- Fe2CoGa intermetallic (F-43m): LAK cell volume per atom 12.7 Å³ per atom [expt.: Fe2CoGa (Fm-3m): volume = 11.99 Å³/atom (diffraction)]
- AlB2-type CrB2 (P6/mmm): AM05 cell volume per atom 7.3 Å³ per atom [expt.: volume = 7.82 Å³/atom (diffraction)]
- Li4GeS4 (Pnma): LAK cell volume per atom 19.0 Å³ per atom [expt.: volume = 18.59 Å³/atom (diffraction)]
- SrSn2Se4 (Fdd2): B3LYP (remark: it relaxed far from the starting structure) cell volume per atom 35.0 Å³ per atom [expt.: volume = 28.99 Å³/atom (293 K, diffraction)]
- Sr2CaWO6 (strontium calcium tungsten oxide) (P2_1/c): PBE0 cell volume per atom 13.8 Å³ per atom [expt.: volume = 13.84 Å³/atom (293 K, diffraction)]
- chalcopyrite copper indium diselenide (I-42d): LAK cell volume per atom 25.9 Å³ per atom [expt.: volume = 24.29 Å³/atom (diffraction)]
- gamma-cuprous iodide (F-43m): r2SCANh cell volume per atom 27.5 Å³ per atom [expt.: volume = 27.74 Å³/atom (diffraction)]
- Y5Pb3 (P63/mcm): revPBE cell volume per atom 30.3 Å³ per atom
- HoIr2 (Fd-3m): optB88-vdW cell volume per atom 18.0 Å³ per atom [expt.: volume = 17.51 Å³/atom (diffraction)]
- α-beryllium chloride: RPBE (remark: it relaxed far from the starting structure) cell volume per atom 34.2 Å³ per atom [expt.: volume = 22.58 Å³/atom (diffraction)]
- molybdenum pentafluoride (C2/m): SCAN cell volume per atom 14.2 Å³ per atom [expt.: volume = 14.65 Å³/atom (diffraction)]
- cubic calcium zirconium oxide: r2SCANh cell volume per atom 13.8 Å³ per atom [expt.: volume = 12.99 Å³/atom (diffraction)]